Simulation summary

Task: estimate the PBEsol result for LiVO3 (space group Cm, monoclinic).
Answer: atomic volume 15.3 Å³/atom

Q: What does LDA give for A15 Mo3Ge (space group Pm-3n)?
A: The atomic volume is 14.4 Å³/atom.

Q: What does LDA give for ordered AlP0.4As0.4Sb0.2 (space group I-4m2, tetragonal)?
A: The atomic volume is 22.4 Å³/atom.

Q: What does r²SCAN give for FeMn3B2 (space group Fmm2, orthorhombic)?
A: The atomic volume is 8.5 Å³/atom.

Task: estimate the PBEsol result for ScTiNi2 (space group P4/mmm).
Answer: atomic volume 14.3 Å³/atom

Q: What does PET-OMat-S (machine-learned potential) give for BaSrCaFeO5 (space group Imm2, orthorhombic)?
A: The atomic volume is 14.7 Å³/atom.

Task: estimate the r2SCAN+D3(BJ) result for TiSnS2Te2 (space group P3m1).
Answer: atomic volume 25.7 Å³/atom

Task: estimate the HSE06 result for BaPbW2O6 (space group Fm-3m, cubic).
Answer: atomic volume 12.9 Å³/atom

Q: What does MACE-MPA-0 (machine-learned potential) give for CaFeOS (space group Cmc2_1, orthorhombic) (remark: doubtful: it relaxed to a cell whose proportions differ from the given one's by over 8%)?
A: The atomic volume is 18.2 Å³/atom.
As measured, CaFeOS (P63mc) has a volume of 17.29 Å³/atom (293 K, diffraction).

Task: estimate the r²SCAN result for Hf2ZrTi3Al6 (space group C2/m).
Answer: atomic volume 17.5 Å³/atom

Task: estimate the HSE06 result for In2Te (space group C2/m, monoclinic) (-3% equibiaxial strain in (001)).
Answer: atomic volume 29.9 Å³/atom

Task: estimate the PET-MAD-S 1.6 (machine-learned potential) result for MgZn3Se3Te (space group P3m1).
Answer: atomic volume 25.1 Å³/atom

Q: What does PET-OMAD-S (machine-learned potential) give for Al3Si (space group Pm-3m, cubic)?
A: The atomic volume is 15.4 Å³/atom.

Q: What does PBEsol give for KY2F7 (space group Cmmm, orthorhombic)?
A: The atomic volume is 16.8 Å³/atom.

Q: What does BEEF-vdW give for 1T-PdSe2?
A: The atomic volume is 21.3 Å³/atom.
In experiments on PdSe2 (Pbca), the volume is 21.20 Å³/atom (diffraction).

Q: What does LDA give for 2H-WS2 (space group P6_3/mmc, hexagonal) (uniaxially strained by -1.5% along [1-100])?
A: The atomic volume is 16.9 Å³/atom.
In the lab, unstrained WS2 (P63/mmc) shows a volume of 17.68 Å³/atom (diffraction).